Crystal; Symmetry; System; Functional; Remark; Result; experiment
TaNb₄C₅; C2/m; [010] axis strained uniaxially by +3%; DFT (PBEsol); -; "cell length a 10.33 angstrom; lattice parameter b 3.238 angstrom; lattice parameter c 7.640 angstrom; mass density 9.114 g/cm³; average nearest-neighbor distance 2.210 angstrom; shortest bond length from C to its first coordination sphere 2.198 angstrom"; -
Ba₄Mg₂In₂Si₃Ge; Fmm2; [001] axis strained uniaxially by +1%; DFT (PBEsol); -; "cell length a 9.117 angstrom; lattice parameter b 9.860 angstrom; lattice parameter c 15.98 angstrom; mass density 4.551 g/cm³; average nearest-neighbor distance 2.947 angstrom; shortest bond length from Ba to its first coordination sphere 3.581 angstrom"; -
Ti₃Co₂Al₂; C2/m; ε_biax = -1.5% in the (001) plane; DFT (PBEsol); -; "cell length a 10.23 angstrom; lattice parameter b 2.851 angstrom; lattice parameter c 6.681 angstrom; mass density 5.503 g/cm³; average nearest-neighbor distance 2.487 angstrom; shortest bond length from Al to its first coordination sphere 2.452 angstrom"; -
Zr2HfO6; I4/mmm; at 1.5 GPa; r2SCAN meta-GGA; -; "cell length a 3.580 angstrom; lattice parameter c 15.19 angstrom; mass density 7.796 g/cm³; average nearest-neighbor distance 2.189 angstrom; shortest bond length from Zr to its first coordination sphere 2.196 angstrom; longest Zr–neighbour distance in the first coordination sphere 2.198 angstrom"; -
NdFe₄C; Pnma; -; DFT (PBE); -; "cell length a 5.512 angstrom; lattice parameter b 5.089 angstrom; lattice parameter c 11.15 angstrom"; -
TbFe₄B₄; P4₂/n; -; DFT (PBE); -; "cell length a 6.954 angstrom; lattice parameter c 3.813 angstrom"; -
Cd₃MgSn₂O₈; Pm; -; DFT (PBEsol); -; "cell length a 5.490 angstrom; lattice parameter b 3.172 angstrom; lattice parameter c 9.858 angstrom; mass density 7.033 g/cm³; average nearest-neighbor distance 2.118 angstrom; ∠(a, c) of the conventional cell 90.08 degrees"; -
TlPbCl₂Br; Pmma; -; DFT (PBEsol); -; "cell length a 14.70 angstrom; lattice parameter b 4.111 angstrom; lattice parameter c 5.873 angstrom; mass density 5.263 g/cm³; average nearest-neighbor distance 2.942 angstrom; shortest bond length from Cl to its first coordination sphere 2.882 angstrom"; -
Hf2Zr2Se5Te3; Pm; +2.4% biaxial strain in the (100) plane; PBE+D3(BJ); -; "cell length a 9.005 angstrom; lattice parameter b 3.858 angstrom; lattice parameter c 9.324 angstrom; mass density 6.754 g/cm³; average nearest-neighbor distance 2.722 angstrom; shortest bond length from Zr to its first coordination sphere 2.668 angstrom"; -
MgZnCd₂O₄; Cmc2₁; ε_biax = -3.6% in the (010) plane; r2SCAN meta-GGA; -; "cell length a 6.535 angstrom; lattice parameter b 12.55 angstrom; lattice parameter c 5.288 angstrom; mass density 5.798 g/cm³; average nearest-neighbor distance 2.008 angstrom; shortest bond length from O to its first coordination sphere 1.937 angstrom"; -
LaCuOS; P4/nmm; +1.5% biaxial strain in the (110) plane; DFT (PBE); -; "cell length a 4.003 angstrom; lattice parameter c 8.683 angstrom; mass density 5.983 g/cm³; average nearest-neighbor distance 2.402 angstrom; shortest bond length from Cu to its first coordination sphere 2.432 angstrom; longest Cu–neighbour distance in the first coordination sphere 2.432 angstrom"; "unstrained LaCuOS (P4/nmm): a = 3.996, c = 8.517 Å (powder, X-ray diffraction); unstrained LaCuOS (P4/nmm): density 6.14 g/cm³ (measured density)"
HfMoSi; Pnma; -; DFT (PBEsol); -; "cell length a 6.902 angstrom; lattice parameter b 3.457 angstrom; lattice parameter c 8.131 angstrom; mass density 10.36 g/cm³; average nearest-neighbor distance 2.565 angstrom"; -
WMo₃Se₈; Pmm2; ε_biax = -1.2% in the (010) plane; rev-vdW-DF2; -; "cell length a 3.263 angstrom; lattice parameter b 13.15 angstrom; lattice parameter c 5.652 angstrom; mass density 7.554 g/cm³; average nearest-neighbor distance 2.531 angstrom; shortest bond length from Mo to its first coordination sphere 2.529 angstrom"; -
Ge3Si; P3m1; +2.4% uniaxial strain along [1-100]; DFT (PBEsol); -; "cell length a 4.026 angstrom; lattice parameter c 13.01 angstrom; mass density 4.542 g/cm³; average nearest-neighbor distance 2.432 angstrom; shortest bond length from Ge to its first coordination sphere 2.418 angstrom; longest Ge–neighbour distance in the first coordination sphere 2.474 angstrom"; -
Fe₃Co₂; I4/mmm; ε_biax = +0.75% in the (001) plane; DFT (PBEsol); -; "cell length a 2.820 angstrom; lattice parameter c 13.92 angstrom; mass density 8.562 g/cm³; average nearest-neighbor distance 2.429 angstrom; shortest bond length from Co to its first coordination sphere 2.428 angstrom; longest Co–neighbour distance in the first coordination sphere 2.431 angstrom"; -
YSc₂In₂N₅; Immm; ε_biax = +2% in the (100) plane; DFT (PBEsol); -; "cell length a 3.255 angstrom; lattice parameter b 4.768 angstrom; lattice parameter c 16.47 angstrom; mass density 6.216 g/cm³; average nearest-neighbor distance 2.285 angstrom; shortest bond length from N to its first coordination sphere 2.248 angstrom"; -
Hf2N; P42/mnm; at 16 GPa; r2SCAN meta-GGA; -; "cell length a 5.193 angstrom; lattice parameter c 3.174 angstrom; mass density 14.39 g/cm³; average nearest-neighbor distance 2.165 angstrom; shortest bond length from Hf to its first coordination sphere 2.165 angstrom; longest Hf–neighbour distance in the first coordination sphere 2.189 angstrom"; -
La₃Ru₄Fe₄B₆; Fmm2; -; DFT (PBEsol); -; "cell length a 5.297 angstrom; lattice parameter b 9.745 angstrom; lattice parameter c 16.80 angstrom; mass density 8.498 g/cm³; average nearest-neighbor distance 2.223 angstrom"; -
LiMgPdHg; F-43m; -; DFT (PBE); -; "cell length a 6.525 angstrom; mass density 8.087 g/cm³; average nearest-neighbor distance 2.825 angstrom"; -
MoFeAl₆; C2/m; ε_biax = +2.4% in the (100) plane; DFT (PBEsol); -; "cell length a 8.846 angstrom; lattice parameter b 3.717 angstrom; lattice parameter c 7.979 angstrom; mass density 4.460 g/cm³; average nearest-neighbor distance 2.682 angstrom; shortest bond length from Mo to its first coordination sphere 2.729 angstrom"; -
CsPbCl3; R3m; +0.5% biaxial strain in the (0001) plane; DFT (PBEsol); -; "cell length a 7.977 angstrom; lattice parameter c 9.654 angstrom; mass density 4.180 g/cm³; average nearest-neighbor distance 3.025 angstrom; shortest bond length from Cs to its first coordination sphere 3.887 angstrom; longest Cs–neighbour distance in the first coordination sphere 4.028 angstrom"; unstrained CsPbCl3 (cubic perovskite, Pm-3m): density 4.168 g/cm³ (323 K, X-ray density)
Sb₄SSe₂Te₃; -; two-dimensional crystal; DFT (PBE); -; "cell length a 4.167 angstrom; lattice parameter b 7.227 angstrom; average nearest-neighbor distance 2.902 angstrom; vertical distance between the top and bottom atoms 7.084 angstrom"; -
RbDyCoTe₃; Cmcm; -; DFT (PBE); -; "cell length a 4.310 angstrom; lattice parameter b 16.68 angstrom; lattice parameter c 11.55 angstrom"; -
gallium-I; -; ε_biax = -0.5% in the (100) plane; DFT (PBEsol); doubtful: the k-mesh, or the interpolation on it, may be too coarse; "cell length a 4.571 angstrom; mass density 5.991 g/cm³; average nearest-neighbor distance 2.486 angstrom; shortest bond length from Ga to its first coordination sphere 2.486 angstrom; longest Ga–neighbour distance in the first coordination sphere 2.797 angstrom; strain component in the direction normal to (100) 0.508 %"; "Ga (Cmce): a = 4.521, b = 7.662, c = 4.527 Å (293 K, on the paper's own axes); unstrained Ga (orthorhombic, A11, Cmce): density 5.907 g/cm³"